Simulation summary

orthorhombic Ag<sub>3</sub>CuIn<sub>8</sub> (C222, #21)
functional: PET-MAD-S 1.6 (machine-learned potential)
shear modulus (Hill average): 14.05 GPa
Young's modulus (Hill average): 39.02 GPa
Poisson's ratio (Hill average): 0.389
longitudinal speed of sound in a polycrystal: 3.053 km/s
transverse speed of sound in a polycrystal: 1.300 km/s
elastic Debye temperature: 156.8 K

wurtzite ZnSe (P63mc)
functional: r2SCAN meta-GGA
volume: 22.8 Å³/atom
experiment: volume = 22.39 Å³/atom (diffraction)